[DFT-PBEsol] CoPdP (P4/nmm): ΔH_f = -0.7 eV per atom
[r²SCAN+D3(BJ)-ATM] NaLi2AsBr6 (R-3, no. 148): ΔH_f = -1.4 eV per atom
[DFT (r2SCAN)] 4H-SiC (P63mc, no. 186), +3% biaxial strain in (10-10), no Poisson relaxation: computed direct band gap = 3.621 eV; vs lab value: unstrained SiC (cubic, F-43m): smallest direct gap 6.0 eV (300 K)
[DFT (r2SCAN)] NbAs (I41md, no. 109), (110) biaxial strain, ε = -1%: average volume per atom = 17 Å³/atom; vs lab value: unstrained NbAs (I41md): volume 17.39 Å³/atom (diffraction)
[DFT-PBEsol] Nb2VSi2 (P4/mbm, no. 127): ρ(300 K) = 50 μΩ cm
[r²SCAN+D3(BJ)] Li5CuO4 (C2/m, no. 12): average volume per atom = 9 Å³/atom
[DFT (r2SCAN)] MgHg2ZnTe4 (P-4m2, no. 115): computed direct band gap = 0.745 eV
[optB88-vdW] 1T-TiTe2 (P-3m1): computed band gap E_g = 0.0 eV; vs lab value: band gap 0 eV (metallic, no gap)
[DFT-PBEsol] Li2BaSrSb2 (P-3m1, no. 164): C13 = 22.22 GPa, C33 = 43.25 GPa, C44 = 30.00 GPa, Hill-averaged Poisson ratio = 0.193, v_L (polycrystal) = 3.869 km s⁻¹, speed of sound (shear waves, polycrystal) = 2.385 km s⁻¹
[PET-MAD-S 1.6 (machine-learned potential)] NiAs-type AlAs (P63/mmc) (remark: without LO-TO splitting): highest optical phonon frequency at Γ = 387 1/cm; vs lab value: AlAs (zinc blende, F-43m): highest zone-centre phonon 363 cm⁻¹ (Raman)
[rSCAN] Ti2Rh (Fd-3m, no. 227): average volume per atom = 15 Å³/atom
[MS-PBEl] HfTaNbC2 (Imm2, no. 44): near-Fermi-level density of states (DOS, window half-width ≈ 0.2 eV) = 0.290 states/eV per atom
[hybrid DFT (HSE06)] B20 PtAl, (111) biaxial strain, ε = -0.8%: lowest ω_opt(Γ) (< 0 if imaginary) = 98.65 1/cm
[PET-OMat-S (machine-learned potential)] NbW3MoC5 (P3m1, no. 156): average volume per atom = 11 Å³/atom
[DFT-PBEsol] HgZn4S4Se (Imm2, no. 44): CBM effective mass = 0.12 m_e
[DFT (r2SCAN)] CsRbAg2Se2 (P4mm) (remark: without LO-TO splitting): highest optical phonon frequency at Γ = 132 1/cm